antiperovskite Sc3AlC, keeping the Sc3GaC lattice by SCAN (remark: doubtful) → density of states within about 0.2 eV of the Fermi energy 0.131 states/eV per atom
Nb1 P2 Ta1 (space group Imm2, No. 44), +1.6% (001) biaxial strain, out-of-plane dimension fixed by PBE → nearest-neighbor distance averaged over all atoms 2.560 Å, shortest center-to-vertex distance in the P coordination polyhedron 2.560 Å, maximum distance from P to its first-shell neighbors 2.577 Å
Fe1 Nb1 O6 Sn2 (space group Pmm2, No. 25) by LDA → net spin moment 0.50 Bohr magnetons per atom
Al1 N3 Sc2 (space group P-3m1, No. 164) by PBEsol → cell volume per atom 10.2 Å3/atom
Li2 Mn1 N2 (space group P-3m1, No. 164), uniaxial ε_[1-100] = +1.5%, ε⊥ = 0 by PET-OMat-S (machine-learned potential) → strain energy 2.031 meV/atom, applied uniaxial stress (σ > 0 for tension) 5.060 GPa
PbCaSb4O12 (space group P-31m) by PBEsol → cell volume per atom 14.0 Å3/atom
Ba1 F2 (space group Fm-3m, No. 225), keeping the SrF2 lattice by r2SCAN+rVV10 → softest optical mode frequency at q = 0 (negative if unstable) 313.3 cm-1
Ag1 Cu2 Ni1 (space group R3m, No. 160), uniaxially strained by -1% along [0001] by PBE → density of states within about 0.2 eV of the Fermi energy 0.568 states/eV per atom, average vF 5.188 10⁵ m/s, strain energy 0.752 meV/atom, applied uniaxial stress (σ > 0 for tension) -1.760 GPa
wurtzite ZnO (space group P6_3mc, No. 186) by PBE+D3(BJ) → isotropic shear modulus μ (Hill approximation) 38.28 GPa, VRH-averaged elastic modulus E 105.1 GPa, c11 191.9 GPa, c12 118.1 GPa, c13 104.0 GPa [observed: shear modulus = 45.6 GPa (polycrystal, 298 K), Young's modulus = 124 GPa (298 K), C11 = 209.7 GPa (single crystal), C12 = 117.7 GPa (300 K), C13 = 104 GPa (zincite, single crystal, 298 K)]
As4 Ca2 P3 V12 (space group P-6, No. 174) by PBE → cell volume per atom 14.8 Å3/atom
Hf1 O2 S1 Sn1 (space group P4/mmm, No. 123) by GLLB-SC → hole effective mass mh* harmonically averaged over directions 0.157 m0
Ba1 O6 Pb2 Sr1 (space group Imm2, No. 44), strained +1.5% in shear between [100] and [010] by PBEsol (remark: doubtful) → hole effective mass mh* harmonically averaged over directions 0.946 m0
In1 N2 Y1 (space group P-3m1, No. 164) by PET-OMat-S (machine-learned potential) → formation energy -0.77 eV/atom
ThCr2Si2-type SrCo2P2 by TPSS → net spin moment 0.16 Bohr magnetons per atom
Co2 Eu1 Fe4 Ge6 (space group Cmcm, No. 63) by PBE+U → formation energy -0.20 eV/atom
CaCdPF (space group P4/nmm) by optB88-vdW → c33 82.99 GPa, c44 24.09 GPa, polycrystalline Poisson's ratio ν (Hill average) 0.298, polycrystalline longitudinal sound velocity 4.763 km s⁻¹, vt (polycrystal) 2.554 km s⁻¹, Debye temperature from elastic constants 320.5 K
Al2 B4 N3 P3 (space group P3m1, No. 156) by rev-vdW-DF2 → formation energy 0.00 eV/atom
Al1 I2 P2 Sb1 (space group P2/m, No. 10) by PBE → cell volume per atom 28.1 Å3/atom
Fe2 Ge1 S4 (space group Fd-3m, No. 227) by PET-OMat-S (machine-learned potential) → cell volume per atom 16.6 Å3/atom
B2 Pr1 Ru3 (space group P6/mmm, No. 191), under biaxial strain of -3% in the (0001) plane by PBEsol → cell parameter a 5.313 Å, cell parameter along the c axis 3.028 Å, density ρ 10.45 g/cm^3, nearest-neighbor distance averaged over all atoms 2.301 Å, shortest center-to-vertex distance in the Ru coordination polyhedron 2.155 Å, maximum distance from Ru to its first-shell neighbors 2.155 Å [observed: unstrained B2 Pr1 Ru3 (hexagonal CeCo3B2 type, P6/mmm): a = 5.554 Å]
Li2O (space group Fm-3m), at 4.5 GPa by GLLB-SC → electron effective mass m* 0.57 m0
tetragonal SrRuO3 (space group I4/mcm, No. 140), under biaxial strain of -1.6% in the (100) plane by PBE → cell parameter along the c axis 7.904 Å, density ρ 6.449 g/cm^3, nearest-neighbor distance averaged over all atoms 2.098 Å, shortest center-to-vertex distance in the O coordination polyhedron 1.976 Å, maximum distance from O to its first-shell neighbors 1.998 Å, lattice strain perpendicular to the (100) planes 1.524 % [observed: unstrained SrRuO3 (orthorhombic, Pnma): density = 6.484 g/cm³]
C2 Nb1 Sc1 (space group R-3m, No. 166) by PBEsol → cell parameter a 3.175 Å, cell parameter along the c axis 15.78 Å, density ρ 5.852 g/cm^3, nearest-neighbor distance averaged over all atoms 2.236 Å, shortest center-to-vertex distance in the Sc coordination polyhedron 2.299 Å, maximum distance from Sc to its first-shell neighbors 2.299 Å
Al2 In1 N3 (space group Cm, No. 8), under biaxial strain of +1.2% in the (010) plane by PBE → strain energy 3.564 meV/atom, mean in-plane stress σ∥ (positive = tensile) 3.985 GPa
ScTaCl8 (space group P2), +1% biaxial strain in the (001) plane by PBE+D3(BJ) (remark: without LO-TO splitting) → ω_max(Γ) 405 cm-1
Cu2FeSnS4 (space group Fmm2), +1.5% uniaxial strain along [100] by PBE0 → maximum site-projected spin moment 3.418 Bohr magnetons
rutile-type SiO2, pressure: 8 GPa by HSE06@PBE → theoretical Eg (direct) 7.962 eV [observed: SiO2 (P42/mnm) at ambient pressure: optical gap = 8.75 eV (single crystal, 290 K, optical absorption threshold)]
Sr2In2GaPb (space group P3m1) by PBE (remark: doubtful) → cell parameter a 4.816 Å, cell parameter along the c axis 9.426 Å
O7 S1 Si2 Zr2 (space group Cm, No. 8) by SevenNet-l3i5 (machine-learned potential) → cell volume per atom 12.9 Å3/atom
Ga1 Sb1 Ti6 (space group P-6m2, No. 187), pressure: 7.5 GPa by LDA (VWN) → density of states within about 0.2 eV of the Fermi energy 0.986 states/eV per atom
Au2 Ba1 Se2 (space group I4/mmm, No. 139) by r2SCAN (remark: doubtful: so small a gap may close between the k-points) → theoretical bandgap 0.06 eV
Sb2 Te3 (space group R-3m, No. 166) by PET-MAD-S 1.6+D3(BJ) (machine-learned potential) → cell volume per atom 32.9 Å3/atom [observed: volume = 31.24 Å³/atom (diffraction)]